trigonal In2NP [P3m1], under uniaxial strain of +0.8% in the [1-100] direction by PBEsol -> near-Fermi-level density of states (DOS, window half-width ≈ 0.2 eV) 0.125 states/eV per atom, ΔE vs. the undeformed cell 0.300 meV atom⁻¹, uniaxial normal stress (compression negative) 0.639 GPa
rhombohedral TlGeI3 [R3m] by r2SCAN -> ρ 5.005 g cm⁻³, mean nearest-neighbour (NN) spacing 2.891 angstrom, cell parameter a 8.244 angstrom, unit cell dimension c 11.12 angstrom, average distance from the Tl site to its 12 nearest neighbors 4.226 angstrom
orthorhombic SrZnF4 [Cmc21] by PBEsol (remark: without LO-TO splitting) -> highest-frequency Γ mode without LO–TO splitting 467 cm-1
orthorhombic WMo3Se2Te6 [Imm2], +0.75% shear, axes [001] and [100] by rVV10 (remark: doubtful: the k-points may have missed a band edge, or a crossing of bands) -> calculated minimum direct band gap 0.727 eV
monoclinic ZnCdIn4Se8 [C2], under uniaxial strain of +0.5% in the [001] direction by PBEsol -> mean atomic volume 27.4 A^3/atom
trigonal ordered Hg0.5Zn0.5S [P3m1] by PET-OMAD-S+D3(BJ) (machine-learned potential) -> elastic stiffness c44 18.78 GPa
hexagonal PdRuGe [P63/mmc] by MACE-MPA-0 (machine-learned potential) -> heat of formation -0.13 eV/atom
spinel TiS2 by GFN1-xTB (tight binding) (remark: without LO-TO splitting) -> highest-frequency Γ mode without LO–TO splitting 334 cm-1
monoclinic MoGeSi [Cm] by PBE -> heat of formation -0.24 eV/atom
CdHgTe2 [P4/mmm], +1.5% uniaxial strain along [001], other dimensions held by PET-OMat-S (machine-learned potential) -> ΔE vs. the undeformed cell 1.523 meV atom⁻¹, uniaxial normal stress (compression negative) 1.091 GPa
In3AlN4 [Pm] by r2SCAN -> shortest N–X distance (X in the first shell) 1.885 angstrom, first-shell N bond distance (max.) 2.226 angstrom
cubic ordered BaTe0.25Se0.75 [Pm-3m] by PBE -> static dielectric constant κ 15.4
AlB2-type TaB2 by PBEsol -> near-Fermi-level density of states (DOS, window half-width ≈ 0.2 eV) 0.323 states/eV per atom, mean magnitude of the group velocity on the Fermi surface 8.879 10⁵ m/s
GaGeTe, sheet by HSE06+D3(BJ) -> EA 3.99 eV
GaCrO3 [R3c] by PBE -> heat of formation -1.86 eV/atom
orthorhombic BiVTe4 [Pmn21] by LDA (remark: doubtful: it includes the strain energy of another functional's geometry) -> heat of formation -0.14 eV/atom
orthorhombic Al4NAs3 [Amm2] by PBE -> near-Fermi-level density of states (DOS, window half-width ≈ 0.2 eV) 0.112 states/eV per atom
rhombohedral La2FeBiO6 [R-3] by PBE (remark: not the ground state) -> directional harmonic mean hole mass ⟨1/m_h*⟩⁻¹ 0.910 mₑ
trigonal CrVAsP [P3m1], at 1.5 gigapascals by PBEsol -> mean atomic volume 13.1 A^3/atom
orthorhombic Pb3HfTi2O9 [Cmmm], at 2 gigapascals by LDA -> cell parameter a 5.566 angstrom, b-axis lattice constant 16.69 angstrom, unit cell dimension c 3.962 angstrom, ρ 9.380 g cm⁻³, mean nearest-neighbour (NN) spacing 2.071 angstrom
orthorhombic ordered Mg0.25Zn0.75O [Pmm2], -0.75% (001) biaxial strain by BLYP+D3 -> ΔE vs. the undeformed cell 0.256 meV atom⁻¹, mean in-plane stress σ_∥ (positive = tensile) -0.435 GPa
trigonal ZrNb2C3 [P-3m1] by PBE -> near-Fermi-level density of states (DOS, window half-width ≈ 0.2 eV) 0.307 states/eV per atom
L10 NiPt [P4/mmm], FM by RPBE -> net magnetization 0.58 μ_B/atom [experimental value: Ni0.5Pt0.5 (alloy, Fm-3m): saturation moment per atom = 0.22 μB (average moment per atom)]
Be2Ta [Fd-3m] by r²SCAN+SOC -> lowest ω_opt(Γ) (< 0 if imaginary) 177.8 cm-1